First-principles data

We ran phonons at Γ and the response to a field (r²SCAN) on monoclinic Na$_2$InGaGe$_4$ (space group Cc) (temperature: 600, bands: hse06, carriers: holes, doping: 19) and found that its static dielectric constant ε$_s$ (AMSET input) is 24.6 and its effective energy of the polar optical phonons is 12 meV.
We ran r²SCAN+rVV10 on Sn2S3 (space group R-3m) and found that its minimum ħω_p over polarizations is 1.72 eV, its second-highest principal plasma energy divided by the highest is 1, its integrated solar absorptance A$_{sol}$ of an optically flat surface is 61 %, its daylight transmittance at a film thickness of 10 nm is 60 %, its −ε′/ε″ (633 nm) is 0.00 and its reflectance R at λ = 633 nm is 25 %.
When rhombohedral germanium selenide (GeSe) (space group R$\bar{3}$m) is calculated with G0W0 from HSE06 with spin-orbit coupling, the signed inversion gap at the G0W0 level (negative when bands are inverted) is 0.58 eV and the G₀W₀ margin of the topological class is 0.58 eV.
When orthorhombic Be$_2$PN$_3$ (space group Cmc2$_1$) (temperature: 300) is calculated with r2SCAN meta-GGA, the highest principal lattice thermal conductivity (LTC) at 300 K from an r2SCAN phonon BTE calculation is 134.44 W/m-K, the mean κ$_{lat}$ at 300 K with no phonon–isotope scattering (r2SCAN phonon BTE) is 113.35 W/m-K, the r2SCAN BTE 4ph share of heat-carrying phonon scattering at T = 300 K is 2.8 %, the thermal-conductivity-weighted median phonon mean free path at 300 K from r2SCAN BTE calculations is 132.7 nm, the lattice thermal conductivity along the a axis at 300 K from the Boltzmann transport equation with r2SCAN is 94.06 W/m-K and the lattice thermal conductivity along the b axis at 300 K (BTE, r2SCAN) is 110.94 W/m-K.
We ran r2SCAN meta-GGA on MnAg2 (space group P4/nmm) and found that its largest local moment is 3.92 μ_B, its magnetization is 0.00 T, its Fermi-level spin polarization magnitude is 0.00 % and its energy by which FM order is favored over the best competing order is -98 meV per magnetic atom.
We ran phonons at Γ and the response to a field (r²SCAN+rVV10) on BaHgCdSb2 (space group Pnma, no. 62) (temperature: 600, bands: hse06, carriers: electrons, doping: 19) and found that its static dielectric constant ε$_s$ (AMSET input) is 32.0 and its effective energy of the polar optical phonons is 11 meV.
When YNbO4 (space group P2/c) is calculated with r²SCAN+rVV10, the cell volume per atom is 12.1 Å3/atom. When YNbO4 (C2/c) is measured, the volume is 12.22 Å³/atom (diffraction).
When trigonal CsTlBa$_2$V$_2$O$_8$ (space group P3) is calculated with HSE06 hybrid DFT, the calculated minimum direct band gap is 4.82 eV and the calculated band-gap energy (incl. SOC) is 4.68 eV.